1. Rb3Ag3Sb2 in R-3m, on the lattice of Cs3Ag3Sb2: DFT-LDA calculated minimum vertical band gap 1.236 eV
2. CoNiCuAl2 in P3m1, #156: OFR2 formation energy -0.26 eV/atom
3. Al4N3P in P3m1, #156: GGA-PBEsol electronic density of states near the Fermi level (within about 0.2 eV) 0.069 states/eV per atom, Hill shear modulus 71.84 GPa, Hill Young's modulus E_H 186.0 GPa, second-order elastic constant C11 248.9 GPa, second-order elastic constant C12 97.63 GPa, second-order elastic constant C13 97.36 GPa
4. 1T-tin disulfide, at 1.5 GPa: r2SCAN+D3(BJ) a-axis lattice constant 3.639 Å, c-axis lattice parameter 5.739 Å, ρ 4.612 g/cm^3, average nearest-neighbor distance ⟨d_NN⟩ 2.559 Å, smallest first-neighbour distance of tin 2.559 Å, first-shell Sn bond distance (max.) 2.559 Å; vs experiment: SnS2 (CdI2 type, P-3m1) at ambient pressure: a = 3.639, c = 5.884 Å; SnS2 (hexagonal, P-3m1) at ambient pressure: density 4.5 g/cm³
5. ScPt6Zn in P4/mmm: GGA-PBEsol electronic density of states near the Fermi level (within about 0.2 eV) 0.729 states/eV per atom, Hill shear modulus 100.3 GPa, Hill Young's modulus E_H 263.6 GPa, second-order elastic constant C11 332.6 GPa, second-order elastic constant C12 185.0 GPa, second-order elastic constant C13 190.3 GPa
6. η-Ti3N2: r²SCAN electronic density of states near the Fermi level (within about 0.2 eV) 0.408 states/eV per atom, intraband plasma frequency ω_p (isotropic average) 2.751 eV, ω_p (basal plane) 2.436 eV, bare c-axis plasma frequency ω_p,c 3.291 eV, direction-averaged ρλ 21.35 10⁻¹⁶ Ω m², ρλ perpendicular to the c-axis 25.47 10⁻¹⁶ Ω m²
7. K2Na2MgZn3P4 in Fmm2, #42, +3% uniaxial strain along [100]: MACE-MPA-0 (machine-learned potential) E_strained − E_unstrained 3.654 meV per atom, uniaxial stress (+ tensile, − compressive) 1.737 GPa
8. RbCdClBr2 in P2_1/m, #11, +1.5% biaxial strain in the (001) plane: r²SCAN lowest zone-centre optic mode frequency (negative when imaginary) 36.57 cm^-1, mean high-frequency relative permittivity 3.001, static refractive index n(0) averaged over directions 1.732
9. TaCrIr10 in C2/m, #12: SevenNet-0 (machine-learned potential) compression modulus 311 GPa
10. KTlInTaSe4 in I222: TM formation energy -0.71 eV/atom
11. ZrSn in Cmcm, #63: GGA-PBEsol electronic density of states near the Fermi level (within about 0.2 eV) 0.451 states/eV per atom
12. NiWO4 in P2/c, +1.5% biaxial strain in the (010) plane: r2SCAN+rVV10 (remark: not the ground state) cell volume per atom 10.7 Å³/atom; vs experiment: unstrained NiWO4 (P2/c): volume 10.65 Å³/atom (diffraction)